First-principles data

K2NaFeF6 in Fm-3m, constrained to the Rb2NaFeF6 lattice; PBE (remark: without LO-TO splitting); highest zone-center phonon frequency: 483 cm⁻¹
Ga6PAs5 in Cm, -2.25% biaxial strain parallel to (001), zero out-of-plane strain; PBE; hole mass (harmonic mean over directions): 0.101 m_e; energy relative to the unstrained cell: 13.21 meV/atom; mean in-plane stress, positive in tension: -4.103 GPa
SnSi5 in C2/m, -1.5% biaxial strain parallel to (100); PET-MAD-S 1.6 (machine-learned potential); energy relative to the unstrained cell: 5.238 meV/atom; mean in-plane stress, positive in tension: -2.487 GPa
SiO2 in I41/amd, +1.5% biaxial strain parallel to (100); SevenNet-0 (machine-learned potential); energy relative to the unstrained cell: 4.683 meV/atom; mean in-plane stress, positive in tension: 5.462 GPa
Cs2Cu2TiSe4 in P42/mcm, under 1 GPa; PBEsol; mean electron effective mass: 0.74 electron masses
InBC in P-6m2; PBE; mean Fermi velocity: 6.983 10⁵ m/s
YSc2N3 in Immm; r2SCAN; hole mass (harmonic mean over directions): 0.363 m_e
ordered MoS1.5Se0.5 in P-3m1; LDA; mean electron effective mass: 0.63 electron masses
Sc3AlN4 in Pmmm; r2SCAN+rVV10; formation energy: -1.99 eV per atom
In3PAsSb in P3m1; PBE; density: 5.153 g/cm³; mean distance to the nearest neighbour: 2.662 Å; lattice constant a: 4.425 Å; lattice constant c: 10.87 Å; mean distance from the In site to its 4 nearest neighbours: 2.715 Å
wurtzite InP in P63mc, at 1.5 GPa; Vashishta (force field); volume: 25.3 Å³ per atom [experiment: InP (F-43m) at ambient pressure: volume = 25.27 Å³/atom (diffraction)]
MnFePtCo5 in Pmmm, -3.6% uniaxial strain along [001], other dimensions held; BLYP; net magnetic moment: 1.27 μB per atom
SrAl2SnO6 in R3; PBE0@PBE; calculated smallest direct gap: 4.485 eV
Sb2TiFeO6 in Pmm2; PBE (remark: not the ground state); density of states within about 0.2 eV of the Fermi level: 0.183 states/eV per atom; spin polarisation near the Fermi level: -81.59 %; largest spin moment on one atom: 3.752 μB
HfTa in P4/mmm; PBE; density of states within about 0.2 eV of the Fermi level: 1.393 states/eV per atom
VReS4 in P-3m1, +1.5% biaxial strain in the (0001) plane, other dimensions held; LDA; net magnetic moment: 0.00 μB per atom
Pb2ZrGeO6 in Amm2; PBEsol; lattice constant a: 7.603 Å; lattice constant b: 5.859 Å; lattice constant c: 6.053 Å; density: 8.303 g/cm³; mean distance to the nearest neighbour: 1.986 Å
RuCo2Si6 in P-3m1, under uniaxial strain of +3% in the [0001] direction; PBEsol; lattice constant a: 3.728 Å; lattice constant c: 9.944 Å; density: 5.374 g/cm³; mean distance to the nearest neighbour: 2.300 Å; shortest distance from Ru to its first shell of neighbours: 2.433 Å; longest distance from Ru to its first shell of neighbours: 2.565 Å
InAgP2O6 in C2; PBE+D3; calculated band gap: 1.02 eV
ordered InP0.5As0.5 in P-4m2, under uniaxial strain of +1.5% in the [001] direction; HSE06; calculated smallest direct gap: 0.859 eV
HfMoSe3Te in P3m1; r2SCAN+rVV10; density of states within about 0.2 eV of the Fermi level: 0.282 states/eV per atom
InScN2 in P4/mmm; PBEsol; elastic constant C33: 310.6 GPa; elastic constant C44: 129.1 GPa
MgPt in P213; PBE; density of states within about 0.2 eV of the Fermi level: 0.405 states/eV per atom
cristobalite-like BPO4; HSE06@PBE; calculated smallest direct gap: 9.791 eV
FeNbSe4 in P2/m, under 3 GPa; LDA; net magnetic moment: 0.13 μB per atom
ordered Sn0.25Si0.75O2 in Immm, +3% biaxial strain parallel to (010); MACE-MPA-0 (machine-learned potential); volume: 9.6 Å³ per atom
Li2AuGa in F-43m, under 15 GPa; LDA; density of states within about 0.2 eV of the Fermi level: 0.254 states/eV per atom; mean Fermi velocity: 11.41 10⁵ m/s
Pb2CGe in P3m1, under 1 GPa; PBE; density of states within about 0.4 eV of the Fermi level: 0.369 states/eV per atom
Al2AsSb in P3m1, on the lattice of Ga2AsSb; PBE+D3; lowest optical phonon at the zone centre (negative if imaginary): 57.26 cm⁻¹
Zr2SSe3, sheet; LDA; ionization potential: 6.03 eV
HfZr5N6 in P-6m2; PET-MAD-S 1.6 (machine-learned potential); volume: 11.9 Å³ per atom
ordered Ge0.125Si0.875 in P-43m; PBEsol (remark: without LO-TO splitting); highest zone-center phonon frequency: 506 cm⁻¹